Calculated properties

| Crystal | Symmetry | Case | Method | Remark | Result | measured |
|---|---|---|---|---|---|---|
| Mn2GeS4 | I-42m | - | vdW-DF-cx | - | highest spin moment of any atom 3.793 Bohr magnetons | Mn2GeS4 (orthorhombic, Pnma): ordered moment 4.7 μB (for Mn, 4.2 K) |
| PbRuTeO6 | P312 | +1% biaxial strain in the (0001) plane | GGA-PBEsol | - | highest spin moment of any atom 1.187 Bohr magnetons; strain-induced change in total energy 2.289 meV/atom; mean in-plane stress (negative in compression) 2.587 GPa | - |
| Sr2RuHgO6 | C2/m | - | HSE | - | highest spin moment of any atom 1.192 Bohr magnetons | - |
| NiWF6 | R-3 | - | WC | - | highest spin moment of any atom 1.398 Bohr magnetons | - |
| ilmenite-type NiTiO3 | - | -1.5% uniaxial strain along [0001] | PBEsol+U | not the ground state | highest spin moment of any atom 1.785 Bohr magnetons | unstrained NiTiO3 (R-3): ordered moment 2.25 μB (for Ni) |
| MnO | P63mc | - | HSE | not the ground state | highest spin moment of any atom 4.316 Bohr magnetons | MnO (phase not stated): ordered moment 4.58 μB (for Mn, type-II antiferromagnetic phase) |
| CaNi4O8 | R-3m | +1% biaxial strain in the (0001) plane | mBEEF | - | highest spin moment of any atom 1.636 Bohr magnetons | - |
| Cs2NiPdCoS4 | C2/m | - | r2SCAN+rVV10 | - | highest spin moment of any atom 1.087 Bohr magnetons; formation energy referenced to the Fmmm phases of Cs2Pd2CoS4 and Cs2Ni2CoS4 -1.362 meV/atom | - |
| MoF3 | R-3c | - | BLYP | not the ground state | highest spin moment of any atom 2.478 Bohr magnetons | ordered moment 3 μB (rhombohedral VF3 type, for Mo, approximate, neutron diffraction) |
| VMoSSe3 | P3m1 | - | r2SCAN+D3(BJ) | - | highest spin moment of any atom 1.067 Bohr magnetons | - |
| CaFeOS | P21 | -1.2% biaxial strain in the (100) plane | LDA | - | highest spin moment of any atom 3.355 Bohr magnetons | - |
| SbFeO3 | Pm | - | TM | not the ground state | highest spin moment of any atom 3.959 Bohr magnetons | - |
| Sr2MnSO6 | Fm-3m | - | r²SCAN | not the ground state | highest spin moment of any atom 4.303 Bohr magnetons | - |
| orthorhombic CuGeO3 | Pmma | -1.5% uniaxial strain along [010] | LDA+U | not the ground state | highest spin moment of any atom 0.725 Bohr magnetons | - |
| OsHBr6 | C2/m | at 2 GPa | HSE06+D3(BJ) | - | highest spin moment of any atom 1.945 Bohr magnetons | - |
| Cs2MoF5 | P4/mmm | -0.75% biaxial strain in the (001) plane | r²SCAN | not the ground state | highest spin moment of any atom 1.942 Bohr magnetons; strain-induced change in total energy 0.301 meV/atom; mean in-plane stress (negative in compression) -0.282 GPa | - |
| Cs2NaFeCl6 double perovskite | - | +2.25% shear strain between [001] and [110] | r²SCAN | - | highest spin moment of any atom 4.072 Bohr magnetons; strain-induced change in total energy 0.595 meV/atom; shear stress component 0.305 GPa | unstrained Cs2NaFeCl6 (Fm-3m): ordered moment 3.4 μB (for Fe, 1.5 K, neutron powder diffraction) |
| MnS2 | R-3m | +3.6% biaxial strain in the (0001) plane | r2SCAN+rVV10 | - | highest spin moment of any atom 3.251 Bohr magnetons; strain-induced change in total energy 23.00 meV/atom; mean in-plane stress (negative in compression) 4.761 GPa | unstrained MnS2 (pyrite, Pa-3): ordered moment 5 μB (for Mn) |
| CuCl3 | C2/m | -1.2% uniaxial strain along [001] | r2SCAN+D4 | - | highest spin moment of any atom 0.782 Bohr magnetons; strain-induced change in total energy 0.202 meV/atom; axial stress under uniaxial loading (tensile positive) -0.259 GPa | - |
| VSeBr | P21/m | at 6 GPa | HSE06+D3 | - | highest spin moment of any atom 2.072 Bohr magnetons | - |
| Ba2CrNbSO5 | I4mm | - | AM05 | not the ground state | highest spin moment of any atom 2.758 Bohr magnetons | - |
| MgNiO2 | Pmmm | -4.5% uniaxial strain along [001] | mBJ | - | highest spin moment of any atom 1.714 Bohr magnetons | - |
| Al3VO4Cl4 | Fmm2 | on the lattice of Sc3VO4Cl4 | LDA+U | - | highest spin moment of any atom 1.974 Bohr magnetons | - |
| La2InFeO6 | R-3 | on the lattice of La2GaFeO6 | HISS | - | highest spin moment of any atom 4.171 Bohr magnetons | - |